{"formula": "Ti₂O₃(CNO)₂", "sg": "C2/m", "xc": "r2SCAN+rVV10", "theoretical density [g cm⁻³]": 2.61, "energy above the lowest-energy combination of other phases [meV per atom]": 753, "cohesive energy per atom [eV per atom]": 5.75}
{"formula": "PtCuInSn", "sg": "P3m1", "xc": "PBEsol", "theoretical density [g cm⁻³]": 10.65, "N(E_F) [per eV per atom]": 0.47}
{"formula": "Rb₂Na₂Li₂Te₅", "sg": "Imm2", "xc": "r2SCAN", "mean atomic volume [Å³ per atom]": 33}
{"formula": "KCu₂S₂", "sg": "Imm2", "xc": "r2SCAN", "net magnetic moment μ [Bohr magnetons per atom]": 0.0}
{"formula": "Pd₃In", "sg": "P6₃/mmc", "xc": "r2SCAN", "ρ_el-ph (T = 300 K, lowest-resistivity direction) [μΩ cm]": 10.00, "resistivity anisotropy ρ_max/ρ_min": 1.42, "Ziman resistivity ρ_e-ph at T = 77 K (r²SCAN) [μΩ cm]": 2.36, "r2SCAN relative temperature coefficient of the electron-phonon resistivity, d(ln ρ)/dT, at 300 K [% per K]": 0.349, "Drude momentum relaxation time at T = 300 K calculated with r²SCAN [fs]": 23.2, "Drude plasma frequency calculated with r2SCAN [eV]": 4.12}
{"formula": "KTlTe2", "sg": "P63/mmc", "xc": "r2SCAN, of the electrons alone", "birefringence": 0.059, "refr. index": 2.534}
{"formula": "Ca₃(PO₄)₂", "sg": "R-3", "experiment": "Ca3(PO4)2 (R-3m): volume 11.42 Å³/atom (diffraction)", "xc": "r2SCAN", "mean atomic volume [Å³ per atom]": 11}
{"formula": "Li3S2", "sg": "P21/c", "xc": "r2SCAN", "mean atomic volume [Å³ per atom]": 17}
{"formula": "Y₂Zr₃O₉", "sg": "P1", "xc": "r2SCAN", "remark": "without LO-TO splitting", "highest-frequency Γ mode without LO–TO splitting [1/cm]": 734}
{"formula": "BaZn₂Ge₂", "sg": "I4/mmm", "xc": "phonons alone in PBEsol, at 300 K", "300 K mean free path of conduction electrons [nm]": 8.7}
{"formula": "Li2Cu2H", "sg": "R-3m", "xc": "PBEsol", "formation energy per atom [eV per atom]": -0.1}
{"formula": "BaSbAsO6", "sg": "P312", "xc": "r2SCAN", "ion-clamped dielectric constant": 3.29, "lowest Γ-point optical vibrational wavenumber [1/cm]": 94, "highest phonon frequency at Γ with the non-analytical term correction [1/cm]": 718}
{"formula": "ReO2F", "sg": "Cmmm", "xc": "r2SCAN+rVV10", "minimum ħω_p over polarizations [eV]": 0.27, "flat-surface solar absorptance [%]": 63, "plasmonic quality factor −ε_1/ε_2 at 633 nm": 0.00, "spectral reflectance at 633 nm [%]": 37, "light transmittance τ_v of a layer of thickness 10 nm under daylight illumination [%]": 94, "reflectivity difference ΔR between polarisations at λ = 633 nm [points]": 83}
{"formula": "KNa₄LiBi₂", "sg": "R-3m", "xc": "HSE06", "calculated band gap [eV]": 0.4}
{"formula": "BeP₂O₄F₄", "sg": "C2", "xc": "PBE0", "net magnetic moment μ [Bohr magnetons per atom]": 0.0}
{"formula": "AgCdAl₈", "sg": "P4mm", "xc": "r2SCAN", "theoretical density [g cm⁻³]": 4.36, "energy above the lowest-energy combination of other phases [meV per atom]": 35, "cohesive energy per atom [eV per atom]": 3.25, "N(E_F) [per eV per atom]": 0.34}
{"formula": "YCuS₂", "sg": "C2/m", "xc": "r2SCAN", "net magnetic moment μ [Bohr magnetons per atom]": 0.0}
{"formula": "YScSi2H2", "sg": "Amm2", "xc": "r2SCAN", "mean atomic volume [Å³ per atom]": 14}
{"formula": "PaFeC₂", "sg": "Amm2", "xc": "r2SCAN", "net magnetic moment μ [Bohr magnetons per atom]": 0.0}
{"formula": "PdPt2", "sg": "P63/mmc", "xc": "r2SCAN", "theoretical density [g cm⁻³]": 18.12, "energy above the lowest-energy combination of other phases [meV per atom]": 26, "cohesive energy per atom [eV per atom]": 5.16, "N(E_F) [per eV per atom]": 1.78}
{"formula": "Cu₂SiSe₃", "sg": "Imm2", "xc": "HSE06", "net magnetic moment μ [Bohr magnetons per atom]": 0.0}
{"formula": "CsScH4", "sg": "P4/mmm", "xc": "r2SCAN+rVV10", "net magnetic moment μ [Bohr magnetons per atom]": 0.0}
{"formula": "Sm₂OSeF₂", "sg": "P6₃/m", "xc": "r2SCAN, from the elastic constants", "polycrystalline P-wave velocity V_P [km/s]": 4.80, "polycrystalline transverse sound velocity [km/s]": 2.70, "Θ_D (elastic) [K]": 346}
{"formula": "MgSnN₂", "sg": "I-42d", "xc": "r2SCAN", "formation energy per atom [eV per atom]": -0.5}